Ba2NiZn2P3 (space group P63/mmc, No. 194) was studied in r²SCAN, where its cell volume per atom equals 22 Å^3/atom.
Within r²SCAN, SrPtSe2 (space group C2/m, No. 12) is found to have a cell volume per atom of 26 Å^3/atom.
Within r2SCAN+U, Yb2CuGe4O12 (space group P-1, No. 2) is found to have a cell volume per atom of 13 Å^3/atom.
MnFe2O4 (space group Pc, No. 7) was studied in r2SCAN+U, where its cell volume per atom equals 14 Å^3/atom. In the lab, MnFe2O4 (Fd-3m) shows a volume of 10.96 Å³/atom (diffraction).
Within r²SCAN, Li3ScP2 (space group Ia-3) (no spin) is found to have a cell volume per atom of 18 Å^3/atom.
Within r²SCAN, CrMnAlC (space group Pmma, No. 51) is found to have a cell volume per atom of 11 Å^3/atom.
BaSrYNbO6 (space group P42/n, No. 86) was studied in r²SCAN, where its cell volume per atom equals 15 Å^3/atom.
Within r²SCAN, Ti3B (space group Pmn21) is found to have a cell volume per atom of 14 Å^3/atom.
Within r2SCAN+U, MnTcF6 (space group P2/c, No. 13) is found to have a cell volume per atom of 14 Å^3/atom.
LaScHfO5 (space group C2/m) was studied in r²SCAN, where its cell volume per atom equals 14 Å^3/atom.
ThMnSi2 (space group Cmcm, No. 63) was studied in r²SCAN, where its cell volume per atom equals 18 Å^3/atom.
Li4RhH4 (space group I4/m, No. 87) was studied in r²SCAN, where its cell volume per atom equals 9 Å^3/atom. Experiment gives it a volume of 9.18 Å³/atom (diffraction).